DFT results

Pt2Se3Te in #156, at 2 GPa by HSE06+D3(BJ) => electronic DOS in a window of about ±0.2 eV centered on the Fermi energy 0.216 states/eV per atom
lanthanum sulfide in #167 by DD-r2SCANH => computed Eg^dir 4.149 eV [experiment: La2S3 (γ, Th3P4-defect structure, I-43d): optical gap 2.8 eV]
Mg2CdZn3Se6 in #156 by MACE-MPA-0+D3(BJ) (machine-learned potential) => atomic volume 24.9 Å³ per atom
Ta4MnCo in I422 by PET-OMat-S (machine-learned potential) => atomic volume 15.8 Å³ per atom
Ge3S2Se4 in P3m1 by r2SCAN+rVV10 => bulk elastic modulus 39 GPa
NbAu2 in #63 by MACE-MPA-0 (machine-learned potential) => atomic volume 17.6 Å³ per atom [experiment: NbAu2 (P6/mmm): volume 16.89 Å³/atom (diffraction)]
MgZn7O8 in P3m1, +1.5% biaxial strain in the (0001) plane by PBEsol => lowest Γ-point phonon frequency excluding acoustic modes (imaginary reported as negative) 87.27 cm-1
In5AsSb4 in #160, on the lattice of Ga5AsSb4 by PET-OMAD-S (machine-learned potential) => lowest Γ-point phonon frequency excluding acoustic modes (imaginary reported as negative) -26.48 cm-1